Computed values

[DFT (PBE)] cubic PbHfO3 in Pm-3m, started as Pm-3m: theoretical band gap = 2.37 eV; vs experiment: PbHfO3 (perovskite, Pbam): band gap 3.4 eV (optical measurement)
[TPSS] LiGaO2 in I4_1/amd: average volume per atom = 8.8 A^3/atom; vs experiment: LiGaO2 (Pna21): volume 10.75 Å³/atom (diffraction)
[rev-vdW-DF2] Ga2SeTe2 in R-3m: density of states within about 0.2 eV of the Fermi energy = 0.418 states/eV per atom
[HSE06@PBE] Na3InF6 in Fm-3m, 5 GPa: theoretical Eg^dir = 7.152 eV
[DFT (PBE)] AlSb in F-43m, uniaxial ε_[111] = -3%, ε⊥ = 0: E_strain = 8.717 meV atom⁻¹, uniaxial stress (+ tensile, − compressive) = -3.090 GPa
[DFT (r2SCAN)] ordered Ta0.75Nb0.25Ru in Pmmm: theoretical band gap = 0.00 eV
[DFT (PBE)] cubic CsPbF3 in Pm-3m: average volume per atom = 23.5 A^3/atom; vs experiment: volume 21.77 Å³/atom (diffraction)
[MACE-MPA-0 (machine-learned potential)] Zn2HfSnO6 in R3, under biaxial strain of +0.8% in the (11-20) plane: average volume per atom = 12.0 A^3/atom
[rev-vdW-DF2] ordered W0.5Mo0.5SeTe in P-6m2, (0001) in-plane biaxial strain of +2.4%, no out-of-plane cell relaxation (remark: doubtful: the gap is so narrow that the bands may be inverted): me* = 0.65 m_0
[r2SCAN+rVV10] 2H-SnS2: energy relative to the P63mc phase = -0.36 meV atom⁻¹
[optB88-vdW] ordered Mg0.5Zn0.5VF5 in C2: average volume per atom = 12.6 A^3/atom
[WC] Na4PtPdC4 in P-3m1 (remark: doubtful): hole effective mass mh* harmonically averaged over directions = 0.638 m_0